Calculated properties

As measured, Bi2O3 (P-421c) has a volume of 16.91 Å³/atom (diffraction). PET-OMAD-S (machine-learned potential) gives Bi2O3 in P-421c an average volume per atom of 16.7 Å3/atom.

PBEsol gives rhombohedral Ca2AuO2I in R-3m a directionally averaged hole effective mass (harmonic mean) of 0.536 m_0, a modulus of rigidity (Hill average) of 23.06 GPa, a Young's modulus E in the Hill approximation of 61.11 GPa, an elastic constant C11 of 98.35 GPa and an elastic constant C12 of 46.22 GPa.